At the rev-vdW-DF2 level, a 2D form of Bi₄Sb₂Te₉ (remark: doubtful: it includes the strain energy of another functional's geometry) shows a formation enthalpy of -0.11 eV/atom.
According to DFT-PBEsol, tetragonal Zr₂Au (space group I4/mmm) has a formation enthalpy of -0.44 eV/atom.
According to PET-OMat-S (machine-learned potential), Al3InAsSb3 (space group R3m) has a formation enthalpy of -0.18 eV/atom.
At the PBE+D3(BJ) level, trigonal ordered Na₀.₅Li₀.₅Se (space group P3m1) (remark: doubtful: it includes the strain energy of another functional's geometry) shows a formation enthalpy of -0.85 eV/atom.
Experiment gives SrF2 (Fm-3m) a formation enthalpy of -1216 kJ/mol (298 K). According to PET-MAD-S 1.6 (machine-learned potential), cubic SrF2 (space group Fm-3m) has a formation enthalpy of -4.28 eV/atom.
At the MACE-MPA-0 (machine-learned potential) level, tetragonal HfSnO₄ (space group P4̄2₁m) shows a formation enthalpy of -2.73 eV/atom.
At the DFT (LDA) level, monoclinic ZrSnS₂Se₂ (space group P2/m) shows a formation enthalpy of -0.94 eV/atom.
Experimentally, NiSi (Pnma) has a formation enthalpy of -86.3 kJ/mol. At the DFT-PBEsol level, orthorhombic NiSi (space group Pmmn) shows a formation enthalpy of -0.55 eV/atom.
According to DFT-r2SCAN, AlInGa6Sb6As2 (space group Imm2) has a formation enthalpy of -0.24 eV/atom.
At the PET-OMAD-S (machine-learned potential) level, trigonal InAlNSb (space group P3m1) shows a formation enthalpy of -0.01 eV/atom.
At the r2SCAN+SOC level, trigonal TaMoCN (space group P3m1) (remark: doubtful: it includes the strain energy of another functional's geometry) shows a formation enthalpy of -0.50 eV/atom.
At the DFT-r2SCAN level, monoclinic GaAl₃Sb₃As (space group Pm) shows a formation enthalpy of -0.30 eV/atom.
According to PET-MAD-S 1.6 (machine-learned potential), rhombohedral SnGeSeTe (space group R3m) (remark: doubtful: it relaxed to a cell whose proportions differ from the given one's by over 8%) has a formation enthalpy of -0.22 eV/atom.
According to PET-OMat-S+D3(BJ) (machine-learned potential), SiGe5N8 (space group Pm) has a formation enthalpy of -0.37 eV/atom.
According to DFT-PBE, orthorhombic Zr₄Co₂FeNiIn₂ (space group Amm2) has a formation enthalpy of -0.33 eV/atom.
According to PET-MAD-S 1.6 (machine-learned potential), monoclinic ordered PtS₀.₅Se₁.₅ (space group C2/m) (remark: doubtful: it includes the strain energy of another functional's geometry) has a formation enthalpy of -0.43 eV/atom.
Experiment gives BN (hexagonal, P63/mmc) a formation enthalpy of -254.4 kJ/mol (298 K). At the DFT (LDA) level, hexagonal BN (space group P6̄m2) shows a formation enthalpy of -1.71 eV/atom.
According to PET-MAD-S 1.6 (machine-learned potential), monoclinic Zn₈Se₂Te₃S₃ (space group Pm) has a formation enthalpy of -0.78 eV/atom.
At the DFT-PBE level, orthorhombic Sn₃Ge₂C₃ (space group Cmm2) (remark: doubtful: it includes the strain energy of another functional's geometry) shows a formation enthalpy of 0.68 eV/atom.
According to DFT-PBE, Sc3In2N5 (space group C2/m) has a formation enthalpy of -0.99 eV/atom.
According to DFT-r2SCAN, hexagonal Ni₃CuSn₂ (space group P6̄m2) (remark: doubtful: it includes the strain energy of another functional's geometry) has a formation enthalpy of 0.00 eV/atom.
Experimentally, Lu2O3 (Ia-3) has a formation enthalpy of -452.8 kcal/mol (298 K, combustion calorimetry). According to DFT-PBEsol, hexagonal Lu₂O₃ has a formation enthalpy of -3.53 eV/atom.
At the PET-OMAD-S (machine-learned potential) level, tetragonal NaGa₄ (space group I4/mmm) shows a formation enthalpy of -0.14 eV/atom.
At the DFT-PBEsol level, rhombohedral ordered Hf₀.₅Zr₀.₅C (space group R3̄m) shows a formation enthalpy of -0.97 eV/atom.
At the optB88-vdW level, orthorhombic CsYCdN₂ (space group P222) shows a formation enthalpy of -0.59 eV/atom.
At the DFT-PBE level, trigonal InBPAs (space group P3m1) (remark: doubtful: it includes the strain energy of another functional's geometry) shows a formation enthalpy of 0.16 eV/atom.
At the DFT-PBE level, rhombohedral Ni₃SnPbS₂ (space group R3̄m) shows a formation enthalpy of -0.35 eV/atom.
At the PET-MAD-S 1.6 (machine-learned potential) level, monoclinic HfZr₂N₃ (space group C2/m) shows a formation enthalpy of -1.96 eV/atom.
At the DFT-r2SCAN level, a 2D form of In₆Te₃SeS₂ shows a formation enthalpy of -0.56 eV/atom.
At the PBE+D3(BJ) level, Sn5S4Se6 (space group P-3m1) shows a formation enthalpy of -0.42 eV/atom.
Measurements on WO3 (P21/c) find a formation enthalpy of -194 kcal/mol (298 K). According to DFT-PBE, hexagonal WO₃ (space group P6/mmm) (remark: doubtful: it includes the strain energy of another functional's geometry) has a formation enthalpy of -2.19 eV/atom.
When NiSe (phase not stated) is measured, the formation enthalpy is -14.7 kcal/mol (precipitated). At the DFT (LDA) level, NiSe (space group P4/nmm) shows a formation enthalpy of -0.20 eV/atom.